Simulation summary

[r2SCAN+rVV10] NbCo2As3 (space group P-6m2): formation energy per atom = -0.39 eV atom⁻¹
[r2SCAN+rVV10] Ag2Se3 (space group R-3m), no spin: V/N = 22.5 A^3/atom
[HSE] triclinic HfTi₂Ge₃F₁₈ (space group P-1): calculated E_g (direct) = 5.17 eV
[r²SCAN] cubic Ca₃Rh₄Sn₁₃ (space group Pm-3n), (210) surface: surface energy γ = 0.81 J/m²
[r²SCAN] orthorhombic ZrRe₂B₃ (space group Cmcm): magnetic moment = 0.00 μB/atom
[r²SCAN] cubic MgZrIrAl (space group F-43m), (100) surface: surface energy γ = 1.74 J/m²
[r²SCAN] trigonal MgAl₃O (space group P3m1), NM calculation: volumetric mass density = 2.92 g/cm³, atomisation energy per atom = 4.17 eV atom⁻¹, DOS(E_F) = 0.208 per eV per atom
[r2SCAN+rVV10] monoclinic Bi₃Sb₅Te₃Se₉ (space group P2₁/m): volumetric mass density = 6.42 g/cm³, atomisation energy per atom = 2.94 eV atom⁻¹
[r²SCAN] V2Al (space group I4/mmm): V/N = 14.1 A^3/atom
[G0W0 with the Bethe-Salpeter equation (from r2SCAN)] K2Ba3Pd4O8 (space group Pm): calculated G0W0+BSE optical gap = 2.12 eV, lowest direct exciton energy (G0W0+BSE) = 2.15 eV, binding energy E_b of the lowest singlet exciton (G₀W₀ bands) = 1.33 eV
[r²SCAN] tetragonal Sc₄MoN₄ (space group P4/nmm): V/N = 11.9 A^3/atom
[r2SCAN+rVV10] trigonal VTe₂ (space group P-3m1): magnetic moment = 0.00 μB/atom
[r²SCAN] tetragonal Mn₂NiCu (space group I4/mmm): shear modulus G = 77 GPa, Young's modulus = 195 GPa
[r²SCAN] rhombohedral FeWO₃F₃ (space group R3): volumetric mass density = 5.36 g/cm³, energy relative to competing phases = 14 meV per atom, atomisation energy per atom = 5.43 eV atom⁻¹
[r²SCAN] rhombohedral Mn₃Ni₂Be₂₀Al₅ (space group R3m): compression modulus = 128 GPa
[r2SCAN+U] triclinic Ni₂InGaO₅ (space group P-1): V/N = 10.9 A^3/atom
[r2SCAN+rVV10] orthorhombic Rb₃SmSb₂ (space group Pccm): V/N = 46.6 A^3/atom
[r²SCAN] m-Ni₄B₃, (11-2) surface, NM calculation: surface energy γ = 2.11 J/m²
[r²SCAN] hexagonal CoCu (space group P-6m2): site magnetic moment (max.) = 1.93 Bohr magnetons, saturation magnetization = 0.92 T, Fermi-level spin polarization magnitude = 42 %, energy change from FM to the most stable non-FM ordering = 50 meV per magnetic atom
[r²SCAN] orthorhombic SrBiNbO₅ (space group Pca2₁): volumetric mass density = 6.71 g/cm³, energy relative to competing phases = 45 meV per atom, atomisation energy per atom = 5.65 eV atom⁻¹
[r²SCAN] orthorhombic Ba₃IrO₅ (space group Immm): V/N = 16.7 A^3/atom
[r²SCAN] triclinic Na₅LiB₆O₁₂ (space group P1): shear modulus G = 95 GPa, Young's modulus = 238 GPa
[r²SCAN] orthorhombic LaGaTcO₅ (space group Pbam): shear modulus G = 75 GPa, Young's modulus = 196 GPa
[GW (G0W0 from HSE06)] rhombohedral CsGa₃Te₈Cl₁₂ (space group R32), start: HSE06: calculated band gap E_g = 3.21 eV
[r²SCAN] orthorhombic MnCoAl (space group Imma): formation energy per atom = -0.24 eV atom⁻¹
[r2SCAN+rVV10] Mo4Te3 (space group C2/m): V/N = 24.1 A^3/atom
[r²SCAN] hexagonal LaAuSn (space group P6₃mc): calculated band gap E_g = 0.00 eV
[derived from r2SCAN and from the RPA on formation and cohesion (on r2SCAN's orbitals)] orthorhombic Cs₄CuAlTe₄ (space group I222): RPA–DFT formation energy discrepancy = 0.04 eV atom⁻¹
[HSE] Hf4Zr3GeO16 (space group P-42m): volumetric mass density = 8.35 g/cm³
[r2SCAN+rVV10] MgS (space group P63/mmc): formation energy per atom = -1.63 eV atom⁻¹; vs experimental value: MgS (Fm-3m): formation enthalpy -346 kJ/mol (298.15 K)
[r²SCAN] triclinic KNaBa₂Sr₅Si₁₆ (space group P1), NM calculation: volumetric mass density = 3.02 g/cm³, atomisation energy per atom = 3.90 eV atom⁻¹
[r²SCAN] triclinic TeO₃ (space group P-1): V/N = 14.7 A^3/atom; vs experimental value: TeO3 (R-3c): volume 11.35 Å³/atom (diffraction)